{"formula": "Ti₄Fe₃Rh", "sg": "Im3̄m", "xc": "r²SCAN", "maximum local magnetic moment [μ_B]": 1.64, "μ0M [T]": 0.12, "spin polarization ratio at the Fermi energy (absolute value) [%]": 20}
{"formula": "AlTiTaO₆", "sg": "P2", "xc": "r²SCAN", "calculated minimum direct band gap [eV]": 2.90}
{"formula": "alpha-SrTa₂O₆", "xc": "HSE06", "atomic volume [Å³/atom]": 13.2, "experiment": "volume 13.12 Å³/atom (diffraction)"}
{"formula": "CsCo2Se2", "sg": "I4/mmm", "xc": "PBEsol", "formation energy per atom [eV per atom]": -0.51}
{"formula": "NOBr", "sg": "Cm", "xc": "HSE06+D3", "total magnetic moment per atom [Bohr magnetons per atom]": 0.00}
{"formula": "Na₅CoO₄F₂", "sg": "P1̄", "xc": "r²SCAN", "atomic volume [Å³/atom]": 12.9}
{"formula": "Li₂AlBS₄", "sg": "Pc", "xc": "PBE", "formation energy per atom [eV per atom]": -1.03}
{"formula": "Mn₂Rh₃Sb", "sg": "P3̄m1", "xc": "r²SCAN", "atomic volume [Å³/atom]": 15.0}
{"formula": "Ge2W5As2Te10", "sg": "P3m1", "xc": "r2SCAN+rVV10", "atomic volume [Å³/atom]": 25.4}
{"formula": "KBaBiCl6", "sg": "P31c", "xc": "r2SCAN+rVV10", "formation energy per atom [eV per atom]": -2.07}
{"formula": "Sc₃Zr₂Sb₃", "sg": "P6₃/mcm", "xc": "PBE", "atomic volume [Å³/atom]": 23.0}
{"formula": "AgVCl₄", "sg": "Imma", "xc": "r2SCAN+rVV10", "density ρ [g/cc]": 3.39, "ΔE vs. competing phases [meV atom⁻¹]": 43, "crystal binding energy relative to isolated atoms [eV per atom]": 3.53}
{"formula": "BaS₃", "sg": "P2₁2₁2", "xc": "r2SCAN+rVV10", "atomic volume [Å³/atom]": 26.5, "experiment": "volume 24.16 Å³/atom (diffraction)"}
{"formula": "CaYCrO₄", "sg": "Aem2", "xc": "r2SCAN+U", "formation energy per atom [eV per atom]": -3.20}
{"formula": "Rb3Na2Os2O11", "sg": "P1", "xc": "r²SCAN", "density ρ [g/cc]": 4.60, "crystal binding energy relative to isolated atoms [eV per atom]": 4.30}
{"formula": "TiW₅Tc₂", "sg": "Pn3̄m", "xc": "r²SCAN", "formation energy per atom [eV per atom]": -0.13}
{"formula": "V₂Fe₃Ni₉P₇", "sg": "P6̄", "xc": "r²SCAN", "density ρ [g/cc]": 7.08, "ΔE vs. competing phases [meV atom⁻¹]": 28, "crystal binding energy relative to isolated atoms [eV per atom]": 4.77, "D(EF) [per eV per atom]": 0.30}
{"formula": "NbMnC₂", "sg": "P6̄m2", "xc": "PBE", "calculated energy band gap [eV]": 0.00}
{"formula": "CsSH", "sg": "I4/m", "xc": "r²SCAN", "calculated energy band gap [eV]": 3.89}
{"formula": "Ge3N4", "sg": "I-43d", "xc": "HSE06", "calculated energy band gap [eV]": 3.42}
{"formula": "ordered W₀.₅Mo₀.₅S₂", "sg": "Pm", "xc": "r2SCAN+rVV10", "density ρ [g/cc]": 6.25, "crystal binding energy relative to isolated atoms [eV per atom]": 5.41}
{"formula": "ordered TiSe₀.₆S₁.₄", "sg": "Cm", "xc": "r2SCAN+rVV10", "total magnetic moment per atom [Bohr magnetons per atom]": 0.00}
{"formula": "LaBiO₃", "sg": "R3c", "xc": "HSE06", "formation energy per atom [eV per atom]": -2.29}
{"formula": "Ag₃O₂", "sg": "Immm", "xc": "r²SCAN", "density ρ [g/cc]": 8.31, "ΔE vs. competing phases [meV atom⁻¹]": 50, "crystal binding energy relative to isolated atoms [eV per atom]": 2.96, "D(EF) [per eV per atom]": 0.28}